trigonal C3 Ge3 Pb2 Si4 (P3m1, #156), under an applied pressure of 1.5 GPa by rev-vdW-DF2 -> lattice constant a 3.395 angstrom, cell length c 21.21 angstrom, mass per unit volume 6.123 g/cm3, nearest-neighbor distance averaged over all atoms 2.144 angstrom, minimum first-shell coordination distance d_min of Ge 2.290 angstrom, maximum first-shell bond length around germanium 2.782 angstrom
monoclinic Mg3 Pb5 Se2 Te6 (Cm, #8) by LDA -> reciprocal of the direction-averaged inverse hole effective mass 0.588 m_e
HfMoO5 (C2/m) by PBEsol -> lowest optical-branch frequency at the BZ center (negative for an imaginary mode) 46.94 cm-1
PtS2, sheet by PBE -> lowest optical-branch frequency at the BZ center (negative for an imaginary mode) 287.7 cm-1
orthorhombic Co1 Cu1 Ni1 Pt1 (Pmmm, #47) by PET-OMat-S (machine-learned potential) -> formation energy per atom 0.00 eV per atom
orthorhombic Hf1 Si4 Ti1 (Amm2, #38) by PBE -> formation energy per atom -0.56 eV per atom
tetragonal Al3 Ir1 Ni1 Pt1 (P4mm, #99) by PET-OMat-S (machine-learned potential) -> elastic modulus C44 99.04 GPa, νH 0.337, longitudinal sound velocity vl (polycrystalline) 5.072 km/s, isotropic aggregate VS 2.517 km/s, Debye temperature from elastic wave velocities 353.1 K
omega-phase titanium by GFN1-xTB (tight binding) -> atomic volume 18.3 Å^3/atom; vs experimental value: Ti (P63/mmc): volume 17.64 Å³/atom (diffraction)